SevenNet-l3i5 (machine-learned potential) run on As₃Cd₈P₃Rb₂ (space group P2/m) finished: formation energy per atom = -0.22 eV atom⁻¹
LDA run on RuFe, (110) film, about 8 Å thick, with Os for the outermost Ru finished: magnetization M = 1.03 μB per atom
PBE run on Hf3TiC2N2 (space group P4mm), S substituting for N (next to 2 Hf and 4 Ti), 1 in 8 finished: length of lattice vector a = 3.239 Å, unit-cell parameter c = 9.192 Å, average nearest-neighbor distance at the 6-coordinate dopant site = 2.477 Å, lattice volume change on a per-atom basis = 2.859 %
r²SCAN run on MnFe₂Ni₅ intermetallic (space group C222), neutral nickel-site vacancy (V(Ni)) (site 1 of 4), 32-atom cell finished: near-Fermi-level density of states (DOS, window half-width ≈ 0.4 eV) = 0.623 states/eV per atom, spin polarization P close to the Fermi level = -53.31 %, total spin magnetic moment of the cell = 51.16 Bohr magnetons, highest spin moment of any atom = 3.485 Bohr magnetons
PBEsol run on ScVSn2 (space group Pmn21), (100) surface, 4.2 Å film finished: workfunction = 4.32 eV
r²SCAN run on tetragonal rutile O₂V, (001) slab, 4.2 Å film finished: magnetization M = 0.11 μB per atom
PBE+D3(BJ) run on aluminum sulfide (AlS) (space group P6₃mc), substitutional bromine impurity at the sulfur site (Br(S)) (site 1 of 4), 1 in 24 (remark: doubtful) finished: theoretical largest gap near EF = 1.152 eV
r2SCAN+rVV10 run on hafnium oxide (HfO₂) (space group P4₂/nmc), substitutional yttrium impurity at the hafnium site (Y(Hf)), under +0.75% of biaxial strain in the (001) plane, 1 in 8 finished: total spin magnetic moment of the cell = 1 Bohr magnetons, highest spin moment of any atom = 0.078 Bohr magnetons
revTPSS run on PSi, isolated sheet finished: E_vac − E_VBM = 5.80 eV
PBE run on magnesium cadmium zinc oxide (Mg₂CdZn₃O₆) (space group Cm) finished: effective mass of electrons = 0.20 m₀
PET-OMat-S+D3(BJ) (machine-learned potential) run on GeLi₂O₆Te (space group R3), neutral tellurium-on-lithium antisite (Te(Li)) (3-fold site), 40-atom cell, from the pure elements finished: formation energy = 5.58 eV
rVV10 run on Bi₂GeSb₂Se₇ (space group P3m1), substitutional tin impurity at the bismuth site (Sn(Bi)) (site 1 of 2), 1 in 6 (remark: doubtful) finished: total spin magnetic moment of the cell = 0.329 Bohr magnetons, highest spin moment of any atom = 0.042 Bohr magnetons
PBE run on Zr2CO (space group R-3m) finished: formation energy per atom = -1.83 eV atom⁻¹
PET-OMat-S (machine-learned potential) run on NbV (space group Pm-3m) finished: atomic volume = 16.0 Å³/atom
PBE+D3(BJ) run on WMoS2Se2 (space group P-6m2), neutral S vacancy, under -1.5% of biaxial strain in the (0001) plane (on the ordered crystal's own axes), 24-atom cell finished: theoretical largest gap near EF = 0.435 eV, theoretical highest occupied to lowest unoccupied eigenvalue gap = 0.435 eV [experimental value: WMoS2Se2 (alloy, P63/mmc): optical gap 1.74 eV (nanostructure, UV-Vis absorbance)]
PBE run on scandium gallium aluminum nitride (ScGaAlN₃) (space group Imm2), (010) slab, 4.4 Å film finished: avg. NN distance rNN = 2.082 Å, geometric slab thickness excluding atomic radii = 2.330 Å, smallest interatomic separation = 2.037 Å
r²SCAN run on AgCuSn intermetallic (space group I4/mmm), substitutional zinc impurity at the tin site (Zn(Sn)), 25% Zn (remark: doubtful) finished: unit-cell parameter c = 12.52 Å
PBEsol run on MoRuN2 (space group P63/mmc), (11-20) surface, 7.1 Å film finished: near-Fermi-level density of states (DOS, window half-width ≈ 0.2 eV) = 0.579 states/eV per atom
MACE-MPA-0 (machine-learned potential) run on InAl₅ intermetallic (space group C2/m), (010) slab, 18.2 Å film finished: E_surf = 0.87 J m-2
PBEsol run on Fe2PtPd (space group Pmmm) finished: atomic volume = 13.3 Å³/atom
LDA run on AgBrClCu (space group P3m1), (112̄0) slab, 7.9 Å film finished: E_vac − E_VBM = 5.81 eV
PBEsol run on HfK₂Li₂N₄Ti (space group I4̄2m) finished: effective mass of electrons = 0.75 m₀
r²SCAN run on rutile O₂Ti (space group P4₂/mnm), neutral titanium-site vacancy (V(Ti)), 24-atom cell (remark: doubtful) finished: highest spin moment of any atom = 0.890 Bohr magnetons
PBE run on NaO₃Sb (space group Fd3̄m), neutral antimony-site vacancy (V(Sb)), 40-atom cell, from the pure elements (remark: doubtful) finished: formation energy = 13.00 eV